Computed values

At the HSE06 level, AlH$_{5}$ (P2/m, No. 10) shows a theoretical least direct gap of 3.35 eV and a theoretical band gap with spin-orbit coupling of 3.29 eV.
At the HSE06 level, Er2S3 (Pnma) (remark: 4f levels left out) shows a theoretical least direct gap of 1.38 eV. In experiments on Er2S3 (monoclinic, P21/m), the band gap is 2.58 eV (single crystal).
According to r2SCAN, Rb2K3TlF6 (C2/m) has a theoretical least direct gap of 4.56 eV and a theoretical band gap with spin-orbit coupling of 4.28 eV.
According to HSE06, Sr$_{2}$SeAt$_{2}$ (P$\bar{3}$m1, No. 164) has a theoretical least direct gap of 3.71 eV, a theoretical band gap with spin-orbit coupling of 2.55 eV and a theoretical least direct gap with spin-orbit coupling of 2.85 eV.
According to HSE06, Cs$_{2}$LiAuCl$_{6}$ (I4/mmm, No. 139) has a theoretical least direct gap of 2.50 eV, a theoretical band gap with spin-orbit coupling of 2.31 eV and a theoretical least direct gap with spin-orbit coupling of 2.54 eV.
According to HSE06, Ba$_{2}$MgS$_{2}$Cl$_{2}$ (I4/mmm, No. 139) has a theoretical least direct gap of 3.94 eV and a theoretical band gap with spin-orbit coupling of 3.53 eV.
According to r²SCAN+rVV10, KVPS5 (C2/m) has a theoretical least direct gap of 0.48 eV.
At the HSE06 level, Li$_{3}$TbDy$_{2}$Se$_{6}$ (C2/m, No. 12) (remark: 4f levels left out) shows a theoretical least direct gap of 2.93 eV.
According to HSE06, Rb$_{6}$IBr$_{2}$Cl$_{3}$ (C2/m, No. 12) has a theoretical least direct gap of 5.01 eV, a theoretical band gap with spin-orbit coupling of 4.80 eV and a theoretical least direct gap with spin-orbit coupling of 4.80 eV.
At the HSE06 level, FeICl5 (C2/c) shows a theoretical least direct gap of 1.53 eV and a theoretical band gap with spin-orbit coupling of 0.84 eV.
According to HSE06, Ba$_{3}$AlAs$_{3}$ (Pnma, No. 62) has a theoretical least direct gap of 1.00 eV and a theoretical band gap with spin-orbit coupling of 0.94 eV.
According to HSE06, bixbyite Al$_{2}$O$_{3}$ has a theoretical least direct gap of 7.35 eV and a theoretical band gap with spin-orbit coupling of 7.32 eV. Experiment gives Al2O3 (R-3c) a band gap of 8.8 eV. Experiment gives Al2O3 (α (sapphire), R-3c) a band gap of 8.8 eV.
At the HSE06 level, Pb$_{2}$MnAlO$_{2}$(BO$_{3}$)$_{2}$ (P2$_{1}$/c, No. 14) shows a theoretical least direct gap of 3.12 eV and a theoretical band gap with spin-orbit coupling of 2.99 eV.
According to r²SCAN+rVV10, Ra$_{2}$HOAt (C2/m, No. 12) has a theoretical least direct gap of 3.20 eV, a theoretical band gap with spin-orbit coupling of 2.91 eV and a theoretical least direct gap with spin-orbit coupling of 2.91 eV.
At the HSE06 level, C$_{14}$H$_{6}$CuN$_{7}$ (C222$_{1}$, No. 20) shows a theoretical least direct gap of 3.36 eV and a theoretical band gap with spin-orbit coupling of 3.23 eV.
At the HSE06 level, CaYAl$_{3}$O$_{7}$ (Cmm2, No. 35) shows a theoretical least direct gap of 6.12 eV and a theoretical band gap with spin-orbit coupling of 5.94 eV.
At the HSE06 level, AgMoCl$_{4}$ (C2/c, No. 15) shows a theoretical least direct gap of 3.10 eV.
At the HSE06 level, BaAg$_{2}$MgF$_{6}$ (P2$_{1}$/c, No. 14) shows a theoretical least direct gap of 4.27 eV and a theoretical band gap with spin-orbit coupling of 4.09 eV.
According to HSE06, Pm$_{3}$AuO$_{6}$ (P$\bar{1}$, No. 2) (remark: 4f levels left out) has a theoretical least direct gap of 3.45 eV, a theoretical band gap with spin-orbit coupling of 3.42 eV and a theoretical least direct gap with spin-orbit coupling of 3.45 eV.
At the HSE06 level, Na$_{2}$PaTe$_{3}$ (C2/m, No. 12) shows a theoretical least direct gap of 2.33 eV.
At the HSE06 level, UTeS (Pnma, No. 62) shows a theoretical least direct gap of 0.43 eV.
At the HSE06 level, Rb$_{3}$CeDy$_{2}$S$_{6}$ (C2/m, No. 12) (remark: 4f levels left out) shows a theoretical least direct gap of 2.95 eV.
According to HSE06, AgP$_{2}$O$_{6}$ (Cmcm, No. 63) has a theoretical least direct gap of 2.46 eV.
At the HSE06 level, SiO2 (Cmce) shows a theoretical least direct gap of 7.18 eV and a theoretical band gap with spin-orbit coupling of 7.18 eV. In experiments on SiO2 (P42/mnm), the optical gap is 8.75 eV (single crystal, 290 K, optical absorption threshold). In experiments on SiO2 (phase not stated), the band gap is 9.0 eV (300 K).